## N₄NpTm₂ (space group Pbam, no. 55)
r2SCAN results
remark: 4f levels left out
computed least direct gap: 1.17 eV
computed band gap with spin-orbit coupling: 0.78 eV

## FeO₁₁P₃Si (space group R3̄c, no. 167)
r2SCAN+U results
electrons per atom (filled shells, Fe 3d): 5.5
band centre from the valence band top (filled shells, Fe 3d): -5.51 eV
electrons per atom (filled shells, Si 3p): 0.9
band centre from the valence band top (filled shells, Si 3p): -6.15 eV
electrons per atom (filled shells, P 3p): 1.1
band centre from the valence band top (filled shells, P 3p): -5.52 eV

## YScCTe (space group P-6m2)
r2SCAN results
field gradient Vzz (C): 0.25 ×10²¹ V/m²
field gradient's asymmetry (C): 0.00

## Rh₃Ti₂Zr₃ (space group Immm, no. 71)
r2SCAN results
states at the Fermi level: 0.78 per eV per atom

## alpha-titanium phosphate (Ti(HPO₄)₂·H₂O)
r2SCAN+rVV10 results
mean Bader charge (Ti): 2.48 e
mean Bader charge (H): 0.65 e
mean Bader charge (P): 3.90 e
mean Bader charge (O): -1.43 e

## GaGe₂Sc₂ (space group Immm, no. 71)
r2SCAN results
mean Bader basin volume (Sc): 12.0 Å³
mean Bader basin volume (Ga): 20.1 Å³
mean Bader basin volume (Ge): 24.4 Å³

## PbFeO(BO3) (space group Pnma)
HSE06 results
computed band gap: 3.52 eV

## BaO₂ (space group C2/c, no. 15)
r2SCAN results
quadrupole coupling size (O): 17.8 MHz
highest NQR line (O): 5.33 MHz

## Rb3TlCe3Se8 (space group R-3m)
r2SCAN+rVV10 results
plasma frequency: 0.99 eV
rms Fermi velocity: 0.87 ×10⁵ m/s
resistivity times mean free path: 151 ×10⁻¹⁶ Ω m²
lowest plasma frequency: 0.17 eV
highest plasma frequency: 1.21 eV
resistivity times mean free path along best axis: 102 ×10⁻¹⁶ Ω m²

## GeO₆S₂ (space group P2₁/c, no. 14)
r2SCAN results
electron density of states mass: 0.65 m_e
effective density of conduction states at 300 K: 1.3e+19 per cm³
distance to the next conduction band: 1.72 eV
hole mass: 9.2 m_e
hole density of states mass: 18 m_e
effective density of valence states at 300 K: 1.9e+21 per cm³

## Ge₂In₉Sr₃ (space group Immm, no. 71)
r2SCAN results
absorption of a small sphere in water (400 to 700 nm): 12 μm²/μm³
absorption of a small sphere in water (700 to 1350 nm): 3.8 μm²/μm³

## Cu2ZnF6 (space group Pnnm)
r2SCAN results
net magnetic moment: 0.00 μB/atom

## dioptase (CuSiO₃·H₂O)
r2SCAN results
elastic constant (C15): 5.6 GPa

## Ag₆F₁₂Os (space group R3̄, no. 148)
r2SCAN results
largest spin moment within a sphere: 1.34 μB

## CrMgRh₂ (space group P4/mmm, no. 123)
r2SCAN results
largest spin moment within a sphere: 3.00 μB

## AgGaSe₂ (space group Pmn2₁, no. 31)
HSE06 results
computed least direct gap: 0.17 eV
computed band gap with spin-orbit coupling: 0.07 eV
computed least direct gap with spin-orbit coupling: 0.16 eV
expt.: AgGaSe2 (I-42d): band gap 1.83 eV; AgGaSe2 (chalcopyrite, I-42d): band gap 1.8 eV (298 K)

## La8Te4SeS3 (space group R-3m)
r2SCAN+rVV10 results
remark: metallic, and in good metals electrons carry most of the heat
bulk over shear modulus: 2.02
longitudinal sound speed: 4.29 km/s
transverse sound speed: 2.34 km/s
mean sound speed: 2.62 km/s
Debye temperature: 251 K
minimum lattice thermal conductivity: 0.52 W/(m K)

## Cl₅Hg₂Na (space group P1, no. 1)
r2SCAN+rVV10 results
volume: 27.7 Å³/atom

## C₁₈H₈F₆N₂ (space group P2₁/c, no. 14)
r2SCAN+rVV10 shifted to the HSE06 gap results
onset of direct absorption at 1 per μm: 3.06 eV
computed onset above band gap: 0.00 eV
onset of direct absorption at 10 per μm: 3.08 eV
direct absorption at 589 nm: 0.00 per μm
efficiency of an ideal solar cell 0.5 μm thick by direct absorption: 3.7 %

## AlHfIrRu (space group F4̄3m, no. 216)
r2SCAN+SOC results
valence split off energy: 0.31 eV
valence spin splitting: 32 meV
conduction spin splitting: 0.00 meV
conduction spin splitting coefficient α: 0.33 eV Å

## BaCrS₂ (space group P4/nmm, no. 129)
r2SCAN results
net magnetic moment: 0.00 μB/atom

## Ta₅W₃ (space group Cmmm, no. 65)
r2SCAN results
formation energy: -0.07 eV/atom

## Au₂IrSc (space group P4/mmm, no. 123)
r2SCAN results
volume: 16.6 Å³/atom

## Cs₂GeOSSe (space group C2/m, no. 12)
r2SCAN+rVV10 results
mean electron effective mass: 0.44 m_e

## In₃La₄Rh (space group P4/mmm, no. 123)
r2SCAN results
magnetisation: 0.010 T
spin polarisation at Fermi level: -5 %

## Na2Pb(CO3)2 (space group R-3)
r2SCAN results
electron density of states mass: 1.6 m_e
effective density of conduction states at 300 K: 5.1e+19 per cm³
distance to the next conduction band: 1.35 eV
hole mass: 5.7 m_e
hole density of states mass: 14 m_e
effective density of valence states at 300 K: 1.4e+21 per cm³

## PtRh₄ (space group Immm, no. 71)
r2SCAN results
plasma frequency: 8.61 eV
rms Fermi velocity: 5.43 ×10⁵ m/s
resistivity times mean free path: 3.84 ×10⁻¹⁶ Ω m²
lowest plasma frequency: 8.22 eV
highest plasma frequency: 8.96 eV
resistivity times mean free path along best axis: 3.50 ×10⁻¹⁶ Ω m²

## La2CuTe4 (space group P21)
r2SCAN+rVV10 results
volume: 30.2 Å³/atom

## F₄Fr₂Mn (space group I4/mmm, no. 139)
r2SCAN+U results
electron mass (in the ab plane): 0.38 m_e
electron mass (along c): 0.37 m_e

## AuMg₈Pt₂ (space group C2/m, no. 12)
r2SCAN results
resistivity times mean free path along worst axis: 15.8 ×10⁻¹⁶ Ω m²

## EuO₈P₂Rb₃ (space group P3̄m1, no. 164)
r2SCAN results
mean Bader charge (Rb): 0.88 e
mean Bader charge (Eu): 2.18 e
mean Bader charge (P): 3.86 e
mean Bader charge (O): -1.57 e

## F₅HgPd (space group C2/c, no. 15)
r2SCAN shifted to the HSE06 gap results
refractive index at 589 nm (along b): 1.94
refractive index at 589 nm (nearly perpendicular to the bc plane): 2.07
refractive index at 589 nm (at 3° from c): 2.93